Calculated properties

B2 ScPt (space group Pm-3m) | r2SCAN meta-GGA | calculated density 11.24 g/cc | E_hull (compound itself excluded from the hull) 13 meV/atom | DOS at the Fermi level 0.55 per eV per atom
FeNiPtGe (space group Pmmm) | r2SCAN meta-GGA | largest atomic magnetic moment 3.00 μ_B | magnetization 0.00 T | magnitude of the spin polarisation P at the Fermi energy 0.0 % | ferromagnetic stabilization energy relative to the lowest competing magnetic order -90.3 meV per magnetic atom
Tl3AsO4 (space group P-3, trigonal) | r2SCAN+rVV10 | formation energy per atom -1.20 eV atom⁻¹
BaCu2Sb2 (space group I4/mmm, tetragonal) | r2SCAN+rVV10 | spectral bandwidth of optical hyperbolicity 0.13 eV | metric chroma (C*) 1 | L* 74 | colour coordinate a* -1 | CIE b* 1 | minimum plasma energy over polarizations 1.72 eV
LiAlH4 (space group P21/c) | r2SCAN+rVV10 | formation energy per atom -0.24 eV atom⁻¹ [measured: LiAlH4 (monoclinic, P21/c): formation enthalpy -117 kJ/mol (298.15 K)]
ScZr2O5Br (space group Pmmn, orthorhombic) | r2SCAN+D4 | formation energy per atom -3.52 eV atom⁻¹
YBr4O(ClO2) (space group P-1, triclinic) | r2SCAN+rVV10 | magnetization M 0.00 Bohr magnetons per atom
TaO2(ClO2) (space group P2_1, monoclinic) | r2SCAN+rVV10 | mean atomic volume 12.7 Å³ per atom
CaGeSb2 (space group P4/mmm, tetragonal) | DFT (PBEsol) | magnetization M 0.00 Bohr magnetons per atom
Zn3SeS2 (space group Imm2, orthorhombic) | r2SCAN meta-GGA | electron DOS mass 0.171 m_0 | electron effective mass in the lightest direction 0.176 m_0 | largest principal value of the conduction-band effective mass tensor 0.177 m_0 | energy separation to the next conduction band at the CBM 2.13 eV | density of states effective mass of holes m_dh 1.045 m_0 | minimum eigenvalue of the hole effective-mass tensor 0.293 m_0
Li2SiP2 (space group P-4m2) | r2SCAN meta-GGA | mean atomic volume 15.8 Å³ per atom
SrMgF4 (space group Cmc21) | r2SCAN, of the electrons alone, at long wavelengths | refr. index 1.448 | double refraction 0.024
Ba3TaCuAs4 (space group P212121), temperature: 300 | self-consistent phonons (a learned potential corrected by PBEsol, on DFT's structure as the potential relaxed it when warm) | static frequency of the softest superlattice mode at 300 K from SCPH using an interatomic potential corrected to PBEsol 23 cm-1 | static ω_min of the cell-doubling modes (SCPH, 300 K, PBEsol-corrected potential) 23 cm-1 | static frequency of the lowest zone-centre optic mode at 300 K from SCPH using a potential corrected to PBEsol 40 cm-1 | σ^A (300 K, with ZPM, SCPH, PBEsol-corrected MLIP) 0.25 | volume per atom at 300 K (SCPH, PBEsol-corrected ML potential) 28.28 Å³ per atom | vibrational free energy at 300 K (SCPH, PBEsol-corrected ML potential) -51.2 meV/atom
LiCaBi2 (space group Fm-3m) | r2SCAN meta-GGA | formation energy per atom -0.55 eV atom⁻¹
ScAuSi (space group F-43m, cubic) | r2SCAN meta-GGA | mean atomic volume 19.4 Å³ per atom [measured: ScAuSi (P-6m2): volume 17.42 Å³/atom (diffraction)]
NaPdH3 (space group Pm-3m, cubic) | r2SCAN meta-GGA | ρ_ph(300 K) along the best-conducting direction (r2SCAN) 2.27 μΩ cm | resistivity anisotropy ρ_max/ρ_min (r2SCAN) 1 | ρ_ph(77 K) from Ziman's formula with r2SCAN 0.10 μΩ cm | temperature coefficient of resistivity (TCR) due to electron-phonon scattering at 300 K, calculated with r2SCAN 0.879 % per K | Drude momentum relaxation time at T = 300 K calculated with r²SCAN 46.2 fs | r2SCAN plasma frequency 6.84 eV
KBiO2 (space group C2/c, monoclinic) | HSE06 with spin-orbit coupling | bandgap calculated using HSE06 with SOC 2.54 eV | VB-edge spin splitting Δ_v from HSE06 0.000 meV | HSE06 valence-band-edge Rashba constant 0.00 eV Å | conduction-band-edge spin splitting calculated with HSE06 0.000 meV | α_R (CBM, HSE06) 0.00 eV Å | valence-band-edge valley splitting calculated with HSE06 0.000 meV
MgPdF6 (space group R-3) | DFT (PBEsol) | calculated density 4.15 g/cc [measured: density 4.21 g/cm³ (LiSbF6 type, X-ray)]
KCu3Se2 (space group C2/m, monoclinic) | r2SCAN+rVV10 | mean atomic volume 19.7 Å³ per atom
BeHI (space group Pna2_1, orthorhombic) | r2SCAN+rVV10 | formation energy per atom -0.34 eV atom⁻¹
Ba2CaPbF8 (space group I4/mmm, tetragonal) | r2SCAN meta-GGA | high-frequency dielectric constant 2.49 | frequency of the lowest-lying optical mode 74 cm-1 | highest phonon frequency 370 cm-1
Zr2CCl2 (space group P-3m1, trigonal) | r2SCAN+rVV10 | calculated density 4.81 g/cc | E_hull (compound itself excluded from the hull) -128 meV/atom | cohesive energy per atom 6.23 eV atom⁻¹ | DOS at the Fermi level 0.27 per eV per atom
Li2Ca(O2)2 (space group Pnnm, orthorhombic) | r2SCAN meta-GGA | high-frequency dielectric constant 2.86 | lowest Γ-point optical vibrational wavenumber 93 cm-1 | highest Γ-point phonon frequency including LO–TO splitting 909 cm-1
Ti2Ag2Al (space group I4/mmm, tetragonal) | r2SCAN meta-GGA | formation energy per atom -0.17 eV atom⁻¹